Calculated properties

- V2Ga5 [P4/mbm]: DFT-r2SCAN formation energy -0.30 eV/atom [experiment: formation enthalpy = -0.172 eV/atom (powder, 298 K, direct synthesis calorimetry)]
- Hf5BN4 [I4/m]: DFT-r2SCAN formation energy -1.75 eV/atom
- MgFeGe2O6 [C2/c]: r2SCAN+U formation energy -2.10 eV/atom
- Y2Si [Cmcm]: DFT-r2SCAN formation energy -0.62 eV/atom
- CoAl6 [Cmcm]: DFT-PBEsol formation energy -0.20 eV/atom
- ScSeBr [Pmmn]: r2SCAN+rVV10 formation energy -1.96 eV/atom
- Tb2FeCo2 [Immm]: DFT-r2SCAN formation energy -0.10 eV/atom
- Th3P4-type La3S4: DFT-r2SCAN formation energy -2.47 eV/atom [experiment: formation enthalpy = -401 kcal/mol (298 K)]
- Sc2PtGe [Fm-3m]: DFT-r2SCAN formation energy -0.97 eV/atom
- Mg2Cd2TeSe3 [C2]: HSEsol formation energy -0.99 eV/atom
- Ti4CN3 [R-3m]: DFT-r2SCAN formation energy -1.73 eV/atom
- Sc2TaC2 [P3m1]: DFT-r2SCAN formation energy -0.56 eV/atom
- BaSrFe4O8 [P-31m]: r2SCANh formation energy -2.27 eV/atom
- Mg4Pt2GaGe [P4/mmm]: DFT-r2SCAN formation energy -0.50 eV/atom
- Mg3UN4 [I4/mmm]: DFT-r2SCAN formation energy -1.31 eV/atom
- Pd4AuBi [C2/m]: DFT (LDA) formation energy -0.18 eV/atom
- Ag2Ga2SeS3 [C2]: DFT-r2SCAN formation energy -0.61 eV/atom
- CdZn3S4 [P-43m]: HSE06+D3 formation energy -0.89 eV/atom
- HfNi2Si2 [I4/mmm]: DFT-r2SCAN formation energy -0.77 eV/atom
- Y6WO12 [R-3]: DFT-r2SCAN formation energy -3.63 eV/atom [experiment: formation enthalpy = -6694 kJ/mol]
- SrCaMgBi2 [Cmc21]: r2SCAN+rVV10 formation energy -0.96 eV/atom
- Li2Ag5Cd5 [C2/m]: DFT-r2SCAN formation energy -0.13 eV/atom
- Sb2O(SO4)2 [P41212]: DFT-r2SCAN formation energy -1.41 eV/atom
- Na2Ni3(PO4)2(OH)2 [C2/m]: r2SCAN+U formation energy -1.94 eV/atom